Formula & Space group & Case & Method & Remark & Result & observed \\
\hline
Sc$_{5}$AlN$_{6}$ & P2/m, no. 10 & Mg$_{Sc}$ center (site 3 of 3), x_Mg = 10% & LDA & - & computed largest energy gap near the Fermi level 0.273 eV; computed energy gap between occupied and unoccupied states 0.000 eV & - \\
ordered W$_{0.75}$Mo$_{0.25}$O$_{3}$ & P4, no. 75 & - & RPBE & - & computed largest energy gap near the Fermi level 0.441 eV; computed energy gap between occupied and unoccupied states 0.441 eV & - \\
Ga$_{2}$AlAs$_{3}$ & Imm2, no. 44 & neutral V$_{Ga}$ center, 30 atoms per supercell & BLYP & - & computed largest energy gap near the Fermi level 0.588 eV; computed energy gap between occupied and unoccupied states 0.000 eV & - \\
Sr$_{3}$Sn$_{2}$O$_{7}$ & Cmcm, no. 63 & Nb$_{Sn}$ center, substituted fraction x = 1/4 & HSE06 & - & computed largest energy gap near the Fermi level 3.366 eV; computed energy gap between occupied and unoccupied states 0.312 eV; total magnetic moment per cell 0.992 μB; max. atomic spin moment m$_{s}$ 0.752 μB & - \\
AlBN$_{2}$ & P3m1, no. 156 & Si$_{B}$ center (site 1 of 4), x_Si = 25% & HSEsol & - & computed largest energy gap near the Fermi level 3.342 eV; computed energy gap between occupied and unoccupied states 0.582 eV; total magnetic moment per cell 0.999 μB; max. atomic spin moment m$_{s}$ 0.139 μB & - \\
lithium tin trichloride & R3c, no. 161 & neutral Li$_{i}$ center, 30 atoms per supercell & PBEsol & doubtful: the run may have ended in a false, metastable or unconverged electronic or spin state & computed largest energy gap near the Fermi level 1.899 eV; computed energy gap between occupied and unoccupied states 0.000 eV & - \\
wurtzite boron arsenide & P6$_{3}$mc, no. 186 & neutral B$_{As}$ center, 36 atoms per supercell & SCAN & - & computed largest energy gap near the Fermi level 1.184 eV; computed energy gap between occupied and unoccupied states 0.000 eV & undoped BAs (F-43m): band gap = 1.8 eV (approximate value) \\
SrCaF4 & P4/mmm & - & HSE06 & - & computed largest energy gap near the Fermi level 9.146 eV; computed energy gap between occupied and unoccupied states 9.146 eV & - \\
Sn$_{3}$S$_{4}$Se$_{2}$ & P$\bar{3}$m1, no. 164 & - & HSE06 & - & computed largest energy gap near the Fermi level 1.493 eV; computed energy gap between occupied and unoccupied states 1.493 eV & - \\
W3MoS2Se6 & P3m1 & neutral Mo-on-W antisite (site 3 of 3), 36-atom cell & PBEsol & - & computed largest energy gap near the Fermi level 0.574 eV; computed energy gap between occupied and unoccupied states 0.574 eV & - \\
rock-salt RbH & Fm-3m & neutral Rb vacancy, 32-atom cell & PBEsol & - & computed largest energy gap near the Fermi level 2.755 eV; computed energy gap between occupied and unoccupied states 0.000 eV & undoped RbH (Fm-3m): optical gap = 4.91 eV (at an unstated temperature, by optical transmission) \\
TiSiC$_{2}$ & P3m1, no. 156 & neutral Si$_{Ti}$ center (site 2 of 2), 32 atoms per supercell & HSEsol & - & computed largest energy gap near the Fermi level 1.835 eV; computed energy gap between occupied and unoccupied states 1.835 eV & - \\
cesium selenide & Pnma, no. 62 & neutral H$_{i}$ center, 24 atoms per supercell & HSE06 & doubtful & computed largest energy gap near the Fermi level 1.335 eV & - \\
InGaS3 & R3c & neutral Ga vacancy, 40-atom cell & PBEsol & - & computed largest energy gap near the Fermi level 0.742 eV; computed energy gap between occupied and unoccupied states 0.000 eV & undoped InGaS3 (P61): band gap = 2.73 eV (imaging spectroscopic ellipsometry) \\
Bi$_{5}$SbTe$_{6}$ & P3m1, no. 156 & neutral V$_{Bi}$ center (site 2 of 5), 36 atoms per supercell & PBE+D3(BJ) & - & computed largest energy gap near the Fermi level 0.212 eV; computed energy gap between occupied and unoccupied states 0.000 eV & - \\
InAlPAs & R3m & under +3% of biaxial strain in the (0001) plane (on the ordered crystal's own axes) & RPBE & - & computed largest energy gap near the Fermi level 0.844 eV; computed energy gap between occupied and unoccupied states 0.844 eV & - \\